compound	space group	case	experiment	theory	remark	V/N [Å³ per atom]
Ni₃Fe₃O₈	Imm2	-0.8% uniaxial strain along [001]	-	PBEsol	doubtful	9.4
FeCoB2	Pmn21	-1% biaxial strain in the (010) plane	-	SevenNet-0 (machine-learned potential)	-	7.8
Sn3SeTe2	P-3m1	-2.25% biaxial strain in the (0001) plane	-	PBEsol	-	28.8
MgZnO2	P3m1	P3m1 order with 12% unlike pairs	-	PBE	-	12.3
AlSb	F-43m	+1% biaxial strain in the (001) plane	unstrained AlSb (F-43m): volume = 28.86 Å³/atom (diffraction)	SCAN	-	29.7
NbZr₆N₇	R3̄m	-	-	MACE-MPA-0 (machine-learned potential)	-	12.1
AlN	P63/mmc	started as NiAs type	AlN (P63mc): volume = 10.43 Å³/atom (diffraction)	AM05	-	8.5
LaScAl2O6	I-42m	-	-	PBEsol	-	10.1
MoTiCN	Cm	-2.4% biaxial strain in the (001) plane	-	LDA	-	10.1
MgAl2CGe	P3m1	+2.4% uniaxial strain along [0001]	-	PBE	-	15.9
PdTe₂	P3̄m1	-	volume = 23.90 Å³/atom (113 K, diffraction)	revTPSS	-	24.3
Na₂S	P6₃/mmc	-	Na2S (Fm-3m): volume = 23.39 Å³/atom (diffraction)	PBE+D4	-	20.0
hexagonal ZnS	-	-	volume = 19.81 Å³/atom (diffraction)	LDA	-	18.5
SC16 CuBr	-	at 6 GPa	CuBr (F-43m) at ambient pressure: volume = 23.03 Å³/atom (diffraction)	GFN1-xTB (tight binding)	-	20.0
Al₂InB₂N₅	R3m	-	-	PET-OMat-S (machine-learned potential)	-	9.7
NbSc₂SrO₆	R32	at 1.5 GPa	-	r²SCAN+SOC	-	12.6
Cd7SSe2Te4	Cm	+1.6% biaxial strain in the (001) plane	-	Stillinger-Weber (force field)	-	31.2
AgSbOS	P3m1	-	-	MACE-MPA-0 (machine-learned potential)	-	19.7
HfN	P6̄m2	at 5 GPa	HfN (Fm-3m) at ambient pressure: volume = 11.53 Å³/atom (diffraction)	PBEsol	-	11.4
InGa2P3	I-4m2	-	-	PBEsol	-	21.8
OsNbLi₂O₆	R3	-	-	PBE	-	10.6
Si₂CGe	P3m1	-	-	PBEsol	-	15.1
Bi3SbPO4Cl	Cm	+1.2% biaxial strain in the (001) plane	-	PBE	-	19.5
AsGaAlP3	P3m1	-	-	PBE	-	22.8